Calculated properties

Task: estimate the PBEsol result for InGa₂Bi₃ (space group No. 156) (+0.8% biaxial strain in the (0001) plane).
Answer: N(E) within ~0.2 eV of E_F 0.124 states/eV per atom, elastic strain energy 0.951 meV atom⁻¹ and ⟨σ_∥⟩ (tension positive) 0.561 GPa

Task: estimate the r2SCAN result for ordered Sn₀.₂₅Si₀.₇₅O₂ (space group No. 143) (remark: doubtful).
Answer: directionally averaged hole effective mass (harmonic mean) 2.411 m0

Q: What does PBEsol give for CoNiF4 (space group Cmmm) (+3.6% shear strain between [001] and [010])?
A: The largest local magnetic moment (spin contribution) is 2.544 μ_B.

Task: estimate the PBEsol result for GeO2 (space group R32).
Answer: computed electronic band gap 3.1 eV
Experimentally, GeO2 (rutile, P42/mnm) has a band gap of 4.6 eV (single crystal, spectroscopic ellipsometry).

Q: What does PBE+D2 give for YIn3Al2N6 (space group Cm) (on the lattice of YSc3Al2N6)?
A: The computed lowest direct bandgap is 1.476 eV.

Task: estimate the LAK result for cubic perovskite BiAlO3 (space group Pm-3m).
Answer: computed lowest direct bandgap 2.662 eV

Task: estimate the PBE result for InBSb₂ (space group No. 156).
Answer: C13 36.62 GPa, C33 118.6 GPa, C44 22.30 GPa, isotropic Poisson ratio (VRH) 0.311, empirically predicted hardness H_V 3.197 GPa and longitudinal sound velocity v_l (polycrystalline) 3.688 km/s

Task: estimate the rSCAN result for SrNbO₂Se (space group No. 123) (on the lattice of SrNbO2S).
Answer: computed electronic band gap 0.0 eV